First-principles data

stishovite (SiO2) by LDA (remark: doubtful: it includes the strain energy of another functional's geometry) -> energy relative to the P3221 phase 5.68 meV/atom
V2TaTiC4 (P2/c), -1.5% biaxial strain in the (100) plane by GFN1-xTB (tight binding) (remark: doubtful: it relaxed to a cell whose proportions differ from the given one's by over 8%) -> energy relative to the unstrained structure 7.019 meV/atom, mean biaxial stress (tension positive) -9.627 GPa
BaPbTi2O6 (P4/mmm, #123) by LAK -> E_f -3.05 eV atom⁻¹
Pb2CrReO6 (Fm-3m) by SevenNet-l3i5 (machine-learned potential) -> lowest optical phonon frequency at Γ (imaginary shown as negative) -115.3 cm^-1
LiAg3O2 (R-3m, #166) by MACE-MPA-0 (machine-learned potential) -> bulk modulus B_0 60 GPa
RuCoNi2Si8 (P2/m) by r²SCAN -> mean density of states in a window of roughly ±0.4 eV centred on E_F 0.220 states/eV per atom
AlIn3O6 (R-3, #148) by PBE (remark: doubtful: it includes the strain energy of another functional's geometry) -> E_f -1.82 eV atom⁻¹
CrGe2S3 (Immm, #71) by PBEsol -> volume per atom 17.7 Å³ per atom
baddeleyite (ZrO2), -0.8% equibiaxial strain in (100) by PBE -> energy relative to the unstrained structure 1.978 meV/atom, mean biaxial stress (tension positive) -3.041 GPa
Y3Sc2InN6 (P3m1, #156), -1% equibiaxial strain in (0001) by PBE -> calculated minimum vertical band gap 0.971 eV
CdCo2O4 (Pmmn, #59) by r²SCAN (remark: doubtful) -> harmonic mean of the directional hole effective masses 3.448 m₀
InGa2AlSb4 (Pmm2, #25) by r²SCAN -> volume per atom 30.5 Å³ per atom
CdAl2SnO6 (P-3m1, #164) by rev-vdW-DF2 -> isotropic shear modulus μ (Hill approximation) 46.34 GPa, E_Hill 119.0 GPa, C11 257.6 GPa, C12 111.8 GPa, C13 84.10 GPa, C33 63.02 GPa
LaIn3B4O12 (R32, #155) by PW91 -> calculated energy gap 3.24 eV
GeSi3 (R3m, #160), +1% equibiaxial strain in (0001) by Tersoff (force field) (remark: without LO-TO splitting) -> highest optical phonon frequency at Γ 506 cm^-1 [experimental value: Si0.75Ge0.25 (diamond-type random alloy, Fd-3m): highest zone-centre phonon 502 cm⁻¹ (film, 300 K, Raman scattering)]
wurtzite SiGe by revTPSS -> energy relative to the P3m1 phase 18.47 meV/atom
Pb2ZrTiO6 (I4/m, #87) by r²SCAN+rVV10 -> volume per atom 13.0 Å³ per atom
ScGaN2 (R-3m, #166), constrained to the ScAlN2 lattice by PET-OMat-S (machine-learned potential) (remark: without LO-TO splitting) -> highest optical phonon frequency at Γ 667 cm^-1
Cd2ZnCl6, 2D sheet, constrained to the Mg2ZnCl6 lattice by PBE+D3(BJ) -> calculated energy gap 4.27 eV
WMoO6 (P4/n), -1% uniaxial strain along [100] by PET-OMat-S (machine-learned potential) -> volume per atom 14.0 Å³ per atom
Hf3SSe5 (R3, #146), -1% equibiaxial strain in (0001) by r²SCAN+D3(BJ) -> volume per atom 24.3 Å³ per atom
Ba2Hf2N3H3 (P-4m2, #115), constrained to the Ba2Hf2N3F3 lattice by HSE06@PBE -> calculated minimum vertical band gap 2.915 eV
CdMnSe2 (C2/m, #12), +0.5% equibiaxial strain in (010) by PBEsol -> total magnetic moment per atom 0.00 μB per atom
Cd2PCl (R3m, #160) by PBEsol -> mass per unit volume 4.448 g/cm^3, ⟨d_NN⟩ 2.521 angstrom, cell length a 4.280 angstrom, c 20.57 angstrom, mean bond length between the P site and its 4 nearest neighbours 2.469 angstrom